Computed values

GaB12C2 in R-3m, rhombohedral (+2.4% [0001] uniaxial strain, lateral dimensions fixed) was studied in PBE+D3 (remark: doubtful: the average over energy may be far from the value at the Fermi level itself, and can even change the other way), where its electronic density of states near the Fermi level (within about 0.4 eV) equals 0.128 states/eV per atom.
Within GGA-PBEsol, Ta5MoC3N3 in P3m1 (+2% uniaxial strain along [11-20], other dimensions held) is found to have an electronic density of states near the Fermi level (within about 0.4 eV) of 0.362 states/eV per atom, an E_strain of 7.830 meV per atom and an axial stress under uniaxial loading (tensile positive) of 12.25 GPa.
Within GGA-PBEsol, Ag9In2Sn in P-3m1, trigonal is found to have an electronic density of states near the Fermi level (within about 0.4 eV) of 0.291 states/eV per atom.
W2AlN3 in Immm, orthorhombic was studied in GGA-PBE, where its electronic density of states near the Fermi level (within about 0.4 eV) equals 0.243 states/eV per atom.
ordered ZrSe0.5Te1.5 in P3m1, trigonal (in the unit cell of Mo2SeTe3) was studied in GGA-PBE, where its electronic density of states near the Fermi level (within about 0.4 eV) equals 0.868 states/eV per atom.
Within r2SCAN meta-GGA, Mg14AgSb in P-6m2 is found to have an electronic density of states near the Fermi level (within about 0.4 eV) of 0.347 states/eV per atom.
Co4NiSi10 in C2/m, monoclinic was studied in optB88-vdW, where its electronic density of states near the Fermi level (within about 0.4 eV) equals 0.302 states/eV per atom.
Within r2SCAN meta-GGA, Cd2CrO4 in Fmmm, orthorhombic (remark: not the ground state; doubtful) is found to have an electronic density of states near the Fermi level (within about 0.4 eV) of 0.283 states/eV per atom.
TiMo3CN3 in P3m1, trigonal was studied in r2SCAN meta-GGA, where its electronic density of states near the Fermi level (within about 0.4 eV) equals 0.436 states/eV per atom.
Within PW91, ZrTaC2 in P3m1, trigonal is found to have an electronic density of states near the Fermi level (within about 0.4 eV) of 0.266 states/eV per atom.
spinel FeCr2S4 (under an applied pressure of 4 GPa) was studied in GGA-PBE, where its electronic density of states near the Fermi level (within about 0.4 eV) equals 0.472 states/eV per atom, its spin polarization near the Fermi level equals 82.14 % and its maximum local spin moment equals 2.895 μ_B. Measurements on FeCr2S4 (Fd-3m) find an ordered moment of 4.2 μB (for Fe, at 4.2 K, by neutron diffraction, on a powder).
Mo in I4/mmm, tetragonal was studied in r²SCAN+rVV10, where its electronic density of states near the Fermi level (within about 0.4 eV) equals 0.816 states/eV per atom.